| Formula | Space group | Theory | Remark | Calculated E_gap [eV] | lab value |
|---|---|---|---|---|---|
| ThCr2Si2-type BaRu2As2 | I4/mmm | HSE06 hybrid DFT | - | 0.00 | band gap = 0 eV (a metal, no gap) |
| FeAsO | P21/c | HSE06 hybrid DFT | - | 0.00 | - |
| Li4SmY3S8 | R-3m | HSE06 hybrid DFT | 4f levels left out | 2.84 | - |
| Li5AmO6 | C2/m | HSE06 hybrid DFT | - | 1.94 | - |
| Na2Ag2PuTe4 (sodium silver plutonium telluride) | C2/m | HSE06 hybrid DFT | - | 0.00 | - |
| Pb2OsF8 | P-1 | HSE06 hybrid DFT | - | 2.42 | - |
| Tl3UNp2Te6 | C2/m | HSE06 hybrid DFT | - | 0.86 | - |
| Sr2Pb2CuFeO6 | Pnc2 | HSE06 hybrid DFT | - | 2.33 | - |